According to vdW-DF-cx, TiVCl6 (P-31m) (+1.6% uniaxial strain along [0001]) has a magnetic moment per atom of 0.26 μB/atom.

According to PBE+D3(BJ), trigonal tungsten molybdenum rhenium selenide W₂MoReSe₈ (#156) (-2.25% biaxial strain parallel to (101̄0)) has a magnetic moment per atom of 0.00 μB/atom.

At the DFT (r2SCAN) level, tetragonal sodium cobalt niobium oxide NaCoNbO₄ (#95) shows a magnetic moment per atom of 0.00 μB/atom.

According to PBE+U, Li2ScMnF7 (Imma) has a magnetic moment per atom of 0.00 μB/atom.

At the DFT (PBEsol) level, monoclinic Ge2 Pd3 Pt1 V2 (#6) shows a magnetic moment per atom of 0.28 μB/atom.

According to DFT (PBEsol), MnSe (P63/mmc) (+1% uniaxial strain along [0001], other dimensions held) has a magnetic moment per atom of 0.00 μB/atom.

At the DFT (PBE) level, monoclinic potassium copper fluoride K₂CuF₄ (#12) shows a magnetic moment per atom of 0.14 μB/atom.

At the DFT (PBEsol) level, cubic titanium magnesium zinc sulfide Ti₄MgZnS₈ (#216) (in the Sc₄MgZnS₈ lattice) (remark: doubtful) shows a magnetic moment per atom of 0.20 μB/atom.

According to DFT-LDA, B2 NiMn (Pm-3m) has a magnetic moment per atom of 2.05 μB/atom.

At the vdW-DF-cx level, rhombohedral manganese iron oxide Mn₃Fe₃O₈ (#166) (remark: not the ground state) shows a magnetic moment per atom of 1.72 μB/atom.

At the DFT (PBEsol) level, MnTiO₃-II (-0.75% biaxial strain parallel to (0001)) shows a magnetic moment per atom of 0.00 μB/atom.

According to PW91, orthorhombic iridium molybdenum oxide IrMoO₄ (#65) (remark: not the ground state) has a magnetic moment per atom of 0.16 μB/atom.

According to PBE+U, TlVW2O8 (Imma) has a magnetic moment per atom of 0.00 μB/atom.

According to PBE+U, monoclinic sodium vanadium oxide NaV₃O₈ (#11) has a magnetic moment per atom of 0.00 μB/atom.

According to LAK, bcc Co has a magnetic moment per atom of 1.91 μB/atom. Measurements on it find a saturation moment per atom of 1.41 μB (bcc).

At the DFT (PBE) level, tetragonal Mn-Sn compound Mn₃Sn (#139) (+3.6% biaxial strain parallel to (001)) shows a magnetic moment per atom of 0.21 μB/atom.

According to DFT (PBE), cubic lanthanum nickel manganese sulfide La₂NiMnS₆ (#225) (P = 5 GPa) has a magnetic moment per atom of 0.34 μB/atom.

At the PBE+U level, CsB2VO6 (Pmn21) shows a magnetic moment per atom of 0.00 μB/atom.

At the DFT (PBE) level, PtCuNi (F-43m) shows a magnetic moment per atom of 0.31 μB/atom.

At the WC level, hexagonal Y-Mn-Sn compound YMn₆Sn₆ (#191) (+2.4% strain along the [0001] axis, no transverse cell relaxation) shows a magnetic moment per atom of 1.03 μB/atom.

According to DFT (PBEsol), Fe2Co5Ni (P4/mmm) (-1% uniaxial strain along [001]) has a magnetic moment per atom of 1.66 μB/atom.

At the DFT (PBE) level, cubic Mn-Pt-Ag-Sn compound MnPtAgSn (#216) (in the MnPtAgGe lattice) shows a magnetic moment per atom of 0.98 μB/atom.

At the DFT (PBEsol) level, tetragonal Co-Ni-Cu-Al compound CoNiCuAl (#99) shows a magnetic moment per atom of 0.41 μB/atom.

According to DFT (PBEsol), MnCo3 (R-3m) (-1.5% biaxial strain in the (0001) plane) has a magnetic moment per atom of 1.95 μB/atom. Experimentally, unstrained Co0.75Mn0.25 (alloy, Fm-3m) has a saturation moment per atom of 0.5 μB (magnetisation).